DFT results

We ran PET-OMat-S+D3(BJ) (machine-learned potential) on kesterite copper zinc tin sulfide and found that its volume is 19.5 Å³/atom. In experiments on it, the volume is 20.02 Å³/atom (293 K, diffraction).
When Pb3 S2 Se4 Sn3 in No. 164 (+0.75% uniaxial strain along [1-100]) is calculated with r²SCAN, the volume is 27.5 Å³/atom.
We ran rVV10 on Sn3Ge8Pb in P3m1 and found that its volume is 29.5 Å³/atom.
We ran r2SCAN+D3(BJ) on La2 Mg1 in No. 123 and found that its volume is 32.6 Å³/atom.
When Cd1 Hg3 Te4 in No. 215 is calculated with Stillinger-Weber (force field), the volume is 33.8 Å³/atom.
We ran r²SCAN on Al1 Co7 in No. 225 (-1.5% uniaxial strain along [001]) and found that its volume is 11.1 Å³/atom.
When Sr2TlTaO6 in Fm-3m is calculated with HSE06, the volume is 14.3 Å³/atom.
When CoTe5 in P2/m is calculated with r²SCAN (remark: doubtful), the volume is 30.0 Å³/atom.
When scandium vanadate (ScVO4) in No. 63 is calculated with GGA-PBEsol, the volume is 13.0 Å³/atom. When ScVO4 (I41/amd) is measured, the volume is 11.72 Å³/atom (diffraction).
We ran r²SCAN on Be1 Te2 Zn1 in No. 160 (+1.2% biaxial strain in the (0001) plane) and found that its volume is 26.1 Å³/atom.
When Mg1 Se3 Zn2 in No. 157 is calculated with r²SCAN, the volume is 23.9 Å³/atom.
When Cu1 Ni7 in No. 225 is calculated with GGA-PBEsol, the volume is 10.5 Å³/atom.